{"formula": "PbTa2SiC2Ge2", "sg": "P2", "xc": "GGA-PBE", "E_form [eV atom⁻¹]": 0.43}
{"formula": "TlGaAlP3", "sg": "Imm2", "case": "(010) surface, 6.0 Å film", "xc": "r2SCAN+D3(BJ)", "remark": "doubtful: it includes the strain energy of another functional's geometry", "E_surf [J/m²]": 0.97}
{"formula": "TaAg", "sg": "P4/nmm", "xc": "r²SCAN", "unit-cell parameter a [Å]": 3.402, "c lattice constant [Å]": 6.122, "theoretical density [g cm⁻³]": 13.53, "average nearest-neighbor distance [Å]": 2.794, "separation of the closest pair of atoms [Å]": 2.788}
{"formula": "LiSbO3", "sg": "R-3", "case": "(11-20) surface, 7.8 Å film", "xc": "r2SCAN+D3(BJ)", "ionisation energy [eV]": 7.66}
{"formula": "ordered PbS0.25Se0.5Te0.25", "sg": "C2/m", "xc": "MACE-MPA-0 (machine-learned potential)", "mean atomic volume [A^3/atom]": 30.7}
{"formula": "HfO2 (hafnium(IV) oxide)", "sg": "Pbca", "case": "(001) facet, t_film = 15.3 Å", "xc": "GGA-PBE", "calculated E_gap [eV]": 3.78, "measured": "bulk HfO2 (P21/c): band gap = 5.9 eV"}
{"formula": "ordered Hf0.75Zr0.25", "sg": "Pmm2", "xc": "GGA-PBEsol", "unit-cell parameter a [Å]": 3.170, "b [Å]": 5.024, "c lattice constant [Å]": 5.480}
{"formula": "ordered Sn0.75Si0.25C", "sg": "P-43m", "case": "neutral silicon-site vacancy, 32-atom cell, μi = μi(pure element)", "xc": "GGA-PBE", "remark": "doubtful: it includes the strain energy of another functional's geometry", "E_form [eV]": 8.06}